First-principles data

Bi2Te3 [No. 164] by r²SCAN+rVV10 -> in-plane electron effective mass m*ab 0.13 m_0, electron mass parallel to the c-axis 0.75 m_0; vs experiment: Bi2Te3 (rhombohedral tetradymite, R-3m): electron mass = 0.06 m_e (in the basal plane, quantum oscillations); Bi2Te3 (tetradymite, R-3m): electron mass = 0.58 m_e (density-of-states)
Br6CsMgTl [No. 149] by r²SCAN+rVV10 -> in-plane electron effective mass m*ab 1.0 m_0, electron mass parallel to the c-axis 1.4 m_0
HfMoN4Rb2 [No. 82] by r2SCAN -> in-plane electron effective mass m*ab 0.63 m_0, electron mass parallel to the c-axis 1.4 m_0
Hg2GeSiP4 [I-4] by r2SCAN -> in-plane electron effective mass m*ab 0.12 m_0, electron mass parallel to the c-axis 0.11 m_0
K2S3Tl2 [No. 12] by r²SCAN+rVV10 -> me* (15° from c*) 0.44 m_0, electron effective mass along the b axis 0.66 m_0, electron effective mass at 15° from the a axis 1.8 m_0
BrIRh2S2 [No. 8] by r²SCAN+rVV10 -> effective mass of electrons at an angle of 9° to the crystallographic c axis 0.21 m_0, electron effective mass along the b axis 1.1 m_0, electron effective mass m* along a direction tilted 9° from the reciprocal axis a* 1.8 m_0
Cr3K2O10 [No. 14] by r2SCAN -> electron effective mass along the b axis 27 m_0, effective mass of electrons at an angle of 10° to the crystallographic c axis 28 m_0, electron effective mass m* along a direction tilted 10° from the reciprocal axis a* 39 m_0
Cs2F12Pu3Rb [No. 166] by r2SCAN -> in-plane electron effective mass m*ab 36 m_0
Br7Mn2Rb3 [No. 139] by r²SCAN+U+rVV10 -> in-plane electron effective mass m*ab 0.33 m_0, electron mass parallel to the c-axis 1.0 m_0
CeCl2O2Sm [No. 99] by r²SCAN+U -> in-plane electron effective mass m*ab 1.5 m_0, electron mass parallel to the c-axis 5.6 m_0
Br3Cs6FH2 [No. 12] by r²SCAN+rVV10 -> electron effective mass along the b axis 0.58 m_0, me* (3° from c*) 0.64 m_0, electron effective mass at 3° from the a axis 0.75 m_0
BiMnGeO5 [C2/c] by r²SCAN+U -> effective mass mn* for electrons 14° away from [101] 1.4 m_0, effective mass mn* for electrons 11° away from [10−1] 1.9 m_0
BaGaO7YZn3 [No. 186] by r2SCAN -> in-plane electron effective mass m*ab 0.34 m_0, electron mass parallel to the c-axis 0.35 m_0
Dy2Mo2O7 [No. 88] by r²SCAN+U -> in-plane electron effective mass m*ab 1.6 m_0, electron mass parallel to the c-axis 2.4 m_0
C6H5NS4 [No. 14] by r²SCAN+rVV10 -> electron effective mass at 3° from the a axis 2.6 m_0, me* (3° from c*) 34 m_0
CaCl6Sb [No. 12] by r²SCAN+rVV10 -> me* (15° from c*) 5.0 m_0, electron effective mass at 15° from the a axis 7.3 m_0, electron effective mass along the b axis 9.5 m_0